| formula | symmetry | system | theory | remark | result | lab value |
|---|---|---|---|---|---|---|
| orthoferrite SmFeO3 | - | - | BEEF-vdW | 4f moments left out | spin magnetic moment of Fe 3.64 Bohr magnetons | ordered moment 3.692 μB (single crystal, for Fe, single-crystal neutron diffraction at 300 K) |
| alpha-AgGaO2 | R-3m | - | PBEsol | - | enthalpy of formation -1.30 eV atom⁻¹ | - |
| body-centered cubic sodium | - | - | optB88-vdW | - | a-axis length 4.159 Å | a = 4.28 Å (bcc, 298 K) |
| La3Ni | Pnma | - | r2SCAN+D3 | - | magnetic moment 0.00 μB/atom | - |
| cobalt triantimonide skutterudite | - | - | HSE06 | - | a-axis length 9.006 Å | a = 9.037 Å |
| CeS | Fm-3m | - | r2SCANh | - | spin magnetic moment of Ce 1.04 Bohr magnetons | ordered moment 0.57 μB (for Ce) |
| orthorhombic silver chromate | - | - | optB86b-vdW | - | enthalpy of formation -1.17 eV atom⁻¹ | formation enthalpy -712.1 kJ/mol (298 K) |
| barium azide | P21/m | - | r2SCAN+D4 | - | a-axis length 5.437 Å; lattice parameter b 4.368 Å; length of lattice vector c 9.599 Å; β angle 99.33 deg | a = 5.448, b = 4.399, c = 9.613 Å (single crystal, single-crystal X-ray diffraction, on the paper's own axes) |
| monoclinic cesium dihydrogen phosphate | P21/m | - | r2SCAN+D3 | - | atomic volume 14.1 Å³ per atom | volume 14.67 Å³/atom (diffraction) |
| indium vanadate | Cmcm | geometry optimized with r2SCAN | LC-ωPBE | - | calculated Eg 10.25 eV | - |
| cerium phosphate | P21/c | - | r2SCAN+D3 | - | calculated minimum direct band gap 0.94 eV | - |
| double perovskite strontium yttrium tantalate | - | - | r2SCAN+D4 | - | ε(0) 25.8 | Sr(Y0.5Ta0.5)O3 (alloy, perovskite): static permittivity 28 (ceramic, microwave frequency) |